DFT results

- Ir2ZnGa2 in I4/mmm, #139: SevenNet-l3i5 (machine-learned potential) elastic constant C11 94.04 GPa, elastic constant C12 141.2 GPa, elastic constant C13 140.8 GPa, elastic constant C33 317.9 GPa, elastic constant C44 -12.09 GPa
- FeAu2Ni in P4/mmm, #123: SevenNet-l3i5 (machine-learned potential) (remark: doubtful: it relaxed to a cell whose proportions differ from the given one's by over 8%) elastic constant C11 151.4 GPa, elastic constant C12 173.9 GPa, elastic constant C13 159.4 GPa, elastic constant C33 188.9 GPa, elastic constant C44 66.78 GPa
- CuAl in Pm-3m: PET-OMat-S (machine-learned potential) elastic constant C11 115.4 GPa, elastic constant C12 123.4 GPa, elastic constant C44 55.91 GPa
- Co4GeAs in P-6m2, #187: SevenNet-0 (machine-learned potential) elastic constant C11 135.1 GPa, elastic constant C12 344.5 GPa, elastic constant C13 130.2 GPa, elastic constant C33 272.7 GPa, elastic constant C44 9.54 GPa
- CuBiAsCl in R3m: MACE-MPA-0+D3(BJ) (machine-learned potential) elastic constant C11 39.65 GPa, elastic constant C12 22.40 GPa, elastic constant C13 7.37 GPa, elastic constant C33 28.80 GPa, elastic constant C44 -4.53 GPa
- Ag6SiCrO8 in R3, #146: PET-OMat-S (machine-learned potential) elastic constant C11 46.64 GPa, elastic constant C12 35.54 GPa, elastic constant C13 48.11 GPa, elastic constant C33 84.25 GPa, elastic constant C44 -10.96 GPa
- AuAg2 in Fm-3m, #225: MACE-MPA-0 (machine-learned potential) elastic constant C11 55.61 GPa, elastic constant C12 61.76 GPa, elastic constant C44 -2.99 GPa
- Al4Sb3P in P-43m, #215, with the lattice vectors of Al4As3P: r²SCAN+D3(BJ) elastic constant C11 160.9 GPa, elastic constant C12 122.0 GPa, elastic constant C44 -24.75 GPa
- Ba3C in P63/mcm: MACE-MPA-0 (machine-learned potential) elastic constant C11 19.45 GPa, elastic constant C12 6.80 GPa, elastic constant C13 0.56 GPa, elastic constant C33 44.74 GPa, elastic constant C44 -0.58 GPa
- Sc2TaNbO8 in I-4, #82: MACE-MPA-0+D3(BJ) (machine-learned potential) elastic constant C11 180.4 GPa, elastic constant C12 291.5 GPa, elastic constant C13 56.64 GPa, elastic constant C33 216.6 GPa, elastic constant C44 -16.83 GPa
- Ta4GeC3 in P-43m: MACE-MPA-0 (machine-learned potential) elastic constant C11 105.0 GPa, elastic constant C12 78.30 GPa, elastic constant C44 -160.3 GPa
- HfNbS4 in P-4m2: MACE-MPA-0 (machine-learned potential) elastic constant C11 121.2 GPa, elastic constant C12 119.3 GPa, elastic constant C13 64.05 GPa, elastic constant C33 121.0 GPa, elastic constant C44 -6.32 GPa
- Li3SbTe4 in Pm-3m: PBEsol elastic constant C11 109.3 GPa, elastic constant C12 6.56 GPa, elastic constant C44 -3.34 GPa
- TbSnAs in P-6m2: MACE-MPA-0 (machine-learned potential) elastic constant C11 75.76 GPa, elastic constant C12 127.4 GPa, elastic constant C13 32.14 GPa, elastic constant C33 74.34 GPa, elastic constant C44 16.56 GPa
- L21 MoCo2Si: SevenNet-l3i5 (machine-learned potential) elastic constant C11 222.9 GPa, elastic constant C12 287.2 GPa, elastic constant C44 -112.3 GPa
- delta-vanadium(III) nitride: SevenNet-0 (machine-learned potential) elastic constant C11 423.8 GPa, elastic constant C12 190.8 GPa, elastic constant C44 -50.40 GPa; vs measured: VN (Fm-3m): C12 = 135 GPa (film, line-focus acoustic microscopy); VN (cubic, Fm-3m): C11 = 530 GPa (epitaxial single-crystal film on MgO(001), 1.2 um thick, SAW velocity directional variation), C44 = 132 GPa (epitaxial single-crystal film on MgO(001), 2.6 um thick, SAW velocity directional variation)
- Fe in Fm-3m: CHGNet 0.3.0 (machine-learned potential) elastic constant C11 31.08 GPa, elastic constant C12 52.60 GPa, elastic constant C44 67.38 GPa
- DyBi2O4F in P4/mmm, #123: SevenNet-l3i5 (machine-learned potential) elastic constant C11 174.1 GPa, elastic constant C12 86.85 GPa, elastic constant C13 25.16 GPa, elastic constant C33 113.3 GPa, elastic constant C44 -27.64 GPa
- Zn2FeSi in Fm-3m, #225: SevenNet-l3i5 (machine-learned potential) (remark: not the ground state) elastic constant C11 55.32 GPa, elastic constant C12 101.6 GPa, elastic constant C44 35.70 GPa
- bcc gold: CHGNet 0.3.0 (machine-learned potential) elastic constant C11 122.5 GPa, elastic constant C12 130.1 GPa, elastic constant C44 0.51 GPa
- Zr5VC4 in P-3m1, #164: PET-OMat-S (machine-learned potential) elastic constant C11 308.9 GPa, elastic constant C12 77.99 GPa, elastic constant C13 46.30 GPa, elastic constant C33 285.1 GPa, elastic constant C44 -48.99 GPa
- Al2NP in P-6m2, #187: rev-vdW-DF2 (remark: doubtful: the cell is unstable against strain in DFT) elastic constant C11 175.8 GPa, elastic constant C12 201.1 GPa, elastic constant C13 30.22 GPa, elastic constant C33 44.57 GPa, elastic constant C44 12.41 GPa
- LiCdAuSn in F-43m, #216: PET-MAD-S 1.6 (machine-learned potential) elastic constant C11 67.30 GPa, elastic constant C12 67.26 GPa, elastic constant C44 27.62 GPa
- BaSiN2 in R3m, #160: PBE+D3(BJ) (remark: doubtful: the cell is unstable against strain in DFT) elastic constant C11 141.6 GPa, elastic constant C12 80.20 GPa, elastic constant C13 32.12 GPa, elastic constant C33 233.1 GPa, elastic constant C44 -24.92 GPa
- MgPbS2 in R3m, #160: PET-MAD-S 1.6 (machine-learned potential) (remark: doubtful: the cell is unstable against strain in DFT) elastic constant C11 57.12 GPa, elastic constant C12 35.44 GPa, elastic constant C13 28.25 GPa, elastic constant C33 66.52 GPa, elastic constant C44 -27.20 GPa
- NaCl-type vanadium monohydride: PBEsol (remark: doubtful: the cell is unstable against strain in DFT) elastic constant C11 203.3 GPa, elastic constant C12 221.6 GPa, elastic constant C44 -29.02 GPa
- Mo2Ni in P-3m1, #164: MACE-MPA-0 (machine-learned potential) (remark: doubtful: the cell is unstable against strain in DFT) elastic constant C11 194.0 GPa, elastic constant C12 232.8 GPa, elastic constant C13 117.8 GPa, elastic constant C33 301.8 GPa, elastic constant C44 -159.5 GPa
- Ag2CuSn in Fm-3m: MACE-MPA-0 (machine-learned potential) elastic constant C11 69.10 GPa, elastic constant C12 83.34 GPa, elastic constant C44 29.02 GPa
- In2AlN2As in P3m1: PBEsol (remark: doubtful: the cell is unstable against strain in DFT) elastic constant C11 152.0 GPa, elastic constant C12 71.90 GPa, elastic constant C13 31.14 GPa, elastic constant C33 96.07 GPa, elastic constant C44 -46.70 GPa
- InBN2 in P3m1, #156: MACE-MPA-0 (machine-learned potential) elastic constant C11 74.66 GPa, elastic constant C12 313.8 GPa, elastic constant C13 94.05 GPa, elastic constant C33 472.8 GPa, elastic constant C44 71.82 GPa
- YTaO2S2 in R-3m: SevenNet-0 (machine-learned potential) elastic constant C11 251.0 GPa, elastic constant C12 207.3 GPa, elastic constant C13 59.24 GPa, elastic constant C33 137.4 GPa, elastic constant C44 -49.63 GPa
- AsGaAl2N4 in P-42m: SevenNet-l3i5 (machine-learned potential) elastic constant C11 199.1 GPa, elastic constant C12 123.1 GPa, elastic constant C13 121.8 GPa, elastic constant C33 193.2 GPa, elastic constant C44 -105.6 GPa